Substitutional silicon on the germanium site (next to 3 Cu and 6 Sc) in trigonal ScCuGe (space group P31m, trigonal) (1 of 9 replaced) was studied in HSE06, where its density of states within about 0.4 eV of the Fermi level equals 0.122 states/eV per atom.
The (010) facet of monoclinic ZrTiMo2C4 (space group C2/m, monoclinic) (slab thickness = 7.7 Å) was studied in LDA (remark: doubtful: it includes the strain energy of another functional's geometry), where its surface energy equals 3.4 J/m2.
Within HSEsol, trigonal LiRuF6 (space group P312, trigonal) is found to have a computed widest gap near the Fermi level of 3.305 eV, a computed gap between filled and empty levels of 3.305 eV and a largest spin moment on one atom of 2.262 μB.
monoclinic NbTeSeI2 (space group C2/m, monoclinic) was studied in MACE-MPA-0+D3(BJ) (machine-learned potential), where its volume equals 30 Å³/atom.
The (001) facet of monoclinic Ni2AuCu8 (space group C2/m, monoclinic) (slab thickness = 16.5 Å) was studied in vdW-DF3-opt1, where its density of states within about 0.2 eV of the Fermi level equals 0.464 states/eV per atom.
Substitutional carbon on the oxygen site (next to 2 Ag) in orthorhombic Ba2AgO3 (space group Immm, orthorhombic) (1 of 15 replaced) was studied in HSE06 (remark: doubtful: the cell isn't fully relaxed), where its substitution energy equals 7.0 eV.
The (001) facet of orthorhombic TaW3Mo8 (space group Immm, orthorhombic) (slab thickness = 4.7 Å) was studied in HSE06, where its computed band gap equals 0.0 eV.
A neutral oxygen interstitial defect in hexagonal LaFe3Ge2 (space group P63/mmc, hexagonal) (36-atom host supercell, chemical potentials taken from the elemental phases) was studied in r²SCAN (remark: doubtful: the cell's symmetry or starting geometry may have kept it from a lower structure), where its defect formation energy equals -3.5 eV.
The (100) facet of orthorhombic ScAgGa (space group Immm, orthorhombic) (slab thickness = 4.5 Å) was studied in PBEsol, where its work function equals 4.2 eV.
Within HSE06, the (101) surface of YScAs (space group P4/nmm) (14.4 Å film) (remark: doubtful: it includes the strain energy of another functional's geometry) is found to have a surface energy of 1.6 J/m2.
Within PBEsol, substitutional chlorine on the phosphorus site in trigonal TaCo2P2 (space group P-3m1, trigonal) (1 of 12 replaced) is found to have a density of states within about 0.4 eV of the Fermi level of 0.600 states/eV per atom.
Within HLE16, substitutional bismuth on the tellurium site in rhombohedral WMoS3Te (space group R3m, rhombohedral) (1 of 4 replaced) (remark: doubtful: the moment doesn't fit the electron count, so bands are partly filled on this k-mesh) is found to have a net spin moment of the cell of 0.751 μB and a largest spin moment on one atom of 0.230 μB.
Within r²SCAN, Br substituting for Cl (site 1 of 2) in Cs4AuHCl2 (space group P2/m) (1 in 8) is found to have a substitution energy of 0.2 eV.
The (100) surface of Zr4NiS8 (space group C2/m) (4.2 Å film) was studied in r²SCAN, where its computed band gap equals 0.0 eV.
Substitutional magnesium on the silver site in monoclinic Au6AgSn5 (space group Pm, monoclinic) (1 of 4 replaced) was studied in PET-OMAD-S (machine-learned potential), where its substitution energy equals -1.3 eV.
cubic Y3UBi4 (space group Pm-3m, cubic) was studied in HSE06, where its density of states within about 0.4 eV of the Fermi level equals 0.170 states/eV per atom, its spin polarisation near the Fermi level equals 50.27 %, its largest spin moment on one atom equals 2.789 μB and its energy of mixing from UBi and YBi in the Fm-3m structure equals 13.95 meV/atom.
Within r²SCAN+SOC, the (110) facet of tetragonal TiNb (space group P4/mmm, tetragonal) (slab thickness = 9.7 Å) is found to have a work function of 4.7 eV.
A neutral Zn-on-Sc antisite in ScRhNiZn (space group F-43m) (32-atom cell) was studied in LDA, where its density of states within about 0.4 eV of the Fermi level equals 0.410 states/eV per atom.
Within r²SCAN+D4, a sheet of monoclinic MgCd2Cl6 (space group C2/m, monoclinic) (number of layers: 1) is found to have an electron affinity of 3.5 eV.
In the lab, AgInTe2 (I-42d) shows a volume of 33.02 Å³/atom (diffraction). orthorhombic AgInTe2 (space group Pna21, orthorhombic) was studied in PBEsol, where its volume equals 33 Å³/atom.
Within HSE06+D3(BJ), a sheet of TiSn2TaS8 (space group P2/m) (2 layers) (remark: doubtful) is found to have a density of states within about 0.2 eV of the Fermi level of 0.123 states/eV per atom.
Substitutional calcium on the hafnium site in tetragonal Co2HfSi2 (space group I4/mmm, tetragonal) (1 of 5 replaced) was studied in r²SCAN, where its density of states within about 0.4 eV of the Fermi level equals 0.467 states/eV per atom.
The (101) surface of Pd4Si (space group P4/nbm) (9.1 Å film) was studied in optB86b-vdW (remark: doubtful: it includes the strain energy of another functional's geometry), where its surface energy equals 1.7 J/m2.
The (001) facet of tetragonal ScTaGa (space group P4/nmm, tetragonal) (slab thickness = 14.9 Å) was studied in r²SCAN, where its surface energy equals 1.0 J/m2.
Within rVV10, substitutional indium on the antimony site (site 2 of 3) in triclinic GeSb3Se6 (space group P1, triclinic) (1 of 9 replaced) (remark: doubtful: the cells may differ in a second way, such as a distortion that only some of them made, so their differences needn't come from the stated change) is found to have a lattice constant a of 7.055 Å, a lattice constant b of 7.295 Å, a lattice constant c of 7.875 Å, a mean distance from the doped site to its 3 nearest neighbours of 2.736 Å and a change in volume per atom of -4.236 %.
When undoped Y2O3 (cubic, Ia-3) is measured, the band gap is 5.6 eV. Within DD-r²SCANH, substitutional gold on the yttrium site (site 1 of 3) in B-type Y2O3 (x_Au = 16.7%) (remark: doubtful: the cells may differ in a second way, such as a distortion that only some of them made, so their differences needn't come from the stated change) is found to have a computed widest gap near the Fermi level of 4.496 eV and a computed gap between filled and empty levels of 4.496 eV.
The (100) facet of tetragonal AuCu2SiS4 (space group I-42m, tetragonal) (slab thickness = 10.7 Å) was studied in PBEsol, where its density of states within about 0.2 eV of the Fermi level equals 0.634 states/eV per atom.
A neutral Ga-on-P antisite (site 1 of 6) in Ga2AlP3 (space group P3m1) (36-atom cell) was studied in LDA, where its computed gap between filled and empty levels equals 0.000 eV.
Within r²SCAN, the (100) facet of tetragonal CePd2Si2 (space group I4/mmm, tetragonal) (slab thickness = 8.3 Å) (remark: doubtful) is found to have a work function of 4.0 eV.
Within SG4, a sheet of monoclinic Zr2Pt3Se10 (space group C2/m, monoclinic) (number of layers: 1) is found to have an ionization energy of 5.2 eV.
The (001) facet of tetragonal Ni4Au3 (space group I4/mmm, tetragonal) (slab thickness = 12.1 Å) was studied in r²SCAN, where its surface energy equals 0.9 J/m2.
The (100) surface of Ta2InSe2S2 (space group Imm2) (5.1 Å film) was studied in r²SCAN, where its density of states within about 0.2 eV of the Fermi level equals 0.307 states/eV per atom.